Crystal & Space group & Case & Method & Remark & Result & expt. \\
\hline
TiSnS$_4$ & Pc & -1.2% (001) biaxial strain & PET-OMat-S (machine-learned potential) & doubtful: it relaxed to a cell whose proportions differ from the given one's by over 8% & strain energy per atom 1.126 meV/atom; ⟨σ$_∥$⟩ (tension positive) -0.703 GPa & - \\
BaCdPF & P4/nmm & - & DFT (r2SCAN) & - & formation energy -2.0 eV atom⁻¹ & - \\
hafnium dioxide (HfO$_2$) & P4$_2$/nmc & under biaxial strain of -3% in the (110) plane, other dimensions fixed & revPBE & - & strain energy per atom 29.19 meV/atom; ⟨σ$_∥$⟩ (tension positive) -14.44 GPa & - \\
AIS (AgInS$_2$) & I4/mcm & - & DFT-PBEsol & - & volume 20 Å³ per atom & AgInS2 (R-3m): volume 19.76 Å³/atom (diffraction) \\
Co$_2$AgPd & P$\bar{6}$m2 & -0.8% axial strain in the [1$\bar{1}$00] direction & EAM (force field) & - & strain energy per atom 0.422 meV/atom; uniaxial stress (+ tensile, − compressive) -1.229 GPa & - \\
Li$_2$AuAgSn$_2$ & P$\bar{6}$m2 & +2% (0001) biaxial strain & RPBE+D3 & - & calculated bandgap 0.0 eV & - \\
VTaNbC3 & P3m1 & - & LDA (VWN) & - & density of states within about 0.2 eV of the Fermi energy 0.412 states/eV per atom & - \\
Ta2CoCu & P4/mmm & - & DFT-PBEsol & - & density of states within about 0.2 eV of the Fermi energy 1.050 states/eV per atom; Fermi velocity averaged over the Fermi surface 3.356 10⁵ m/s & - \\
wurtzite aluminium antimonide & - & - & DFT-PBE & - & volume 30 Å³ per atom & AlSb (F-43m): volume 28.86 Å³/atom (diffraction) \\
lead titanium oxide (PbTiO$_3$) & R32 & fixed PbSnO$_3$ cell & DFT-PBE & doubtful & average high-frequency dielectric constant 7.824; directionally averaged long-wavelength refractive index 2.797 & unstrained PbTiO3 (P4mm): electronic permittivity 6.25; unstrained PbTiO3 (tetragonal, P4mm): refractive index 2.75 (at 589 nm) \\
iron thioindate (FeIn$_2$S$_4$) & Fd$\bar{3}$m & - & hybrid DFT (HSE06) & - & net spin moment 0.6 μ_B/atom & - \\
Rb$_3$Cl$_2$I & P$\bar{6}$m2 & fixed K$_3$Cl$_2$I cell & HSE06@PBE & - & calculated min. direct gap 4.772 eV & - \\
Hf2VNiSi4 & Pm & - & DFT (LDA) & - & calculated bandgap 0.0 eV & - \\
SnPbSe$_2$ & P4/nmm & - & PET-OMAD-S (machine-learned potential) & without LO-TO splitting & highest optical phonon frequency at Γ 127 1/cm & - \\
Ta2NbC3 & P-6 & on the lattice of Ta2NbN3 & revPBE & - & density of states within about 0.2 eV of the Fermi energy 0.714 states/eV per atom & - \\
barium monoxide (BaO) & Fm$\bar{3}$m & fixed SrO cell & DFT-PBE & doubtful & average high-frequency dielectric constant 4.383; directionally averaged long-wavelength refractive index 2.093 & unstrained BaO (rock-salt, Fm-3m): electronic permittivity 3.8, refractive index 1.98 (at 589 nm) \\
Cd$_2$PI & R3m & +3% axial strain in the [1$\bar{1}$00] direction & r²SCAN+rVV10 & - & calculated bandgap 0.3 eV & - \\
InAl$_2$Bi$_3$ & P3m1 & - & DFT-PBEsol & - & minimum optical phonon frequency ω$_{min}$ at the Γ point (imaginary modes negative) 24.96 1/cm & - \\
BaCd$_2$Sb$_2$ & Cmc2$_1$ & - & DFT-PBEsol & doubtful & density of states within about 0.2 eV of the Fermi energy 0.206 states/eV per atom & - \\
CaRuO3 & Pnma & -0.8% uniaxial strain along [100] & DFT-PBEsol & - & longest Ca–X distance (X = first-shell neighbor) 2.656 Å; mean transverse strain ε$_{trans}$ 0.329 % & - \\
Ga2TeSe & P3m1 & - & PET-OMAD-S+D3(BJ) (machine-learned potential) & - & minimum optical phonon frequency ω$_{min}$ at the Γ point (imaginary modes negative) 25.43 1/cm & - \\
hexagonal La2O3 & P-3m1 & -1.5% uniaxial strain along [1-100] & HSE06@PBE & - & calculated bandgap 5.7 eV & unstrained La2O3 (P-3m1): band gap 5.4 eV (single crystal, optical absorption edge) \\
MgLaYO$_4$ & I4mm & - & DFT (r2SCAN) & - & average electron effective mass 0.54 m_0 & - \\
Ti$_6$GaBSb & P$\bar{6}$ & - & DFT-PBE & - & density of states within about 0.2 eV of the Fermi energy 0.683 states/eV per atom & - \\